Computed values

GeSi2 (11-20) surface in P3m1, #156, 3.9 Å film, hydrogen-capped / PBE / E_vac − E_VBM 4.9 eV
Ga2Te5 (100) surface in I4/m, #87, 11.8 Å film / r²SCAN / E_vac − E_VBM 5.6 eV
MoSSe in Pm, #6, freestanding sheet, 1 layer / LAK (remark: doubtful) / E_vac − E_VBM 6.2 eV
beta-GaS in P6_3/mmc, #194, freestanding sheet, 2 layers / PBE+D3(BJ) / E_vac − E_VBM 6.0 eV [observed: GaS (P63/mmc): ionisation energy 6.5 eV (ultraviolet photoemission in ultrahigh vacuum)]
Pb2SSe in P4mm, (110) surface, 18.4 Å film / PBEsol / E_vac − E_VBM 4.4 eV
Hg6SeTe5 (010) surface in Cm, #8, 13.7 Å film / PBEsol / E_vac − E_VBM 4.9 eV
Y2GeI2 in R-3m, sheet, 1 layer / r2SCAN+rVV10 / E_vac − E_VBM 4.7 eV
B1 PbTe (001) surface, 16.1 Å film / HSE06@PBE / E_vac − E_VBM 4.8 eV [observed: PbTe (Fm-3m): ionisation energy 5 eV (photoemission threshold)]
β-InSe, freestanding sheet, 2 layers / PBE+D3(BJ) / E_vac − E_VBM 5.7 eV
ordered Cs0.5Rb0.5H (11-20) surface in R-3m, #166, 6.4 Å film / PBE+D4 / E_vac − E_VBM 2.9 eV
rock-salt RbCl in Fm-3m, (001) surface, 13.1 Å film / PBEsol / E_vac − E_VBM 6.0 eV
WS2, neutral W vacancy in a sheet, 36-atom cell / HSE06 / E_vac − E_VBM 6.1 eV
ordered Sc0.5In0.5N (110) surface in P4/mmm, #123, 4.6 Å film / PBEsol / E_vac − E_VBM 3.9 eV
InGaAlAs3 (010) surface in Cm, #8, 8.3 Å film / HSE06@PBE / E_vac − E_VBM 5.5 eV
ordered In0.5Ga0.5Se in R3m, #160, freestanding sheet, 3 layers / r2SCAN+D3(BJ) (remark: doubtful) / E_vac − E_VBM 6.0 eV
orthorhombic ZnGeN2 (010) surface in Pna2_1, #33, 13.0 Å film / HSE06@PBE / E_vac − E_VBM 7.0 eV